Calculated properties

| formula | symmetry | method | mean atomic volume [Å³ per atom] | experimental value |
|---|---|---|---|---|
| Al3RhS6 | R3 | rev-vdW-DF2 | 17.1 | - |
| scheelite-type calcium molybdenum oxide | I41/a | r2SCAN+U | 12.9 | volume = 12.98 Å³/atom (diffraction) |
| TlInTeSe4 | I-4 | r2SCAN+rVV10 | 28.9 | - |
| CsF | P63/mmc | r²SCAN | 26.9 | CsF (Fm-3m): volume = 27.11 Å³/atom (diffraction) |
| Mg7AlO7 | P4/mmm | r²SCAN | 9.9 | - |
| HgZn3Si21P3 | P-3m1 | r2SCAN+rVV10 | 20.2 | - |
| ordered Mg0.5Hg0.5O | R-3m | r2SCAN+rVV10 | 13.1 | - |
| cadmium carbodiimide (CdCN2) | I-42d | r²SCAN | 16.7 | CdCN2 (R-3m): volume = 13.10 Å³/atom (diffraction) |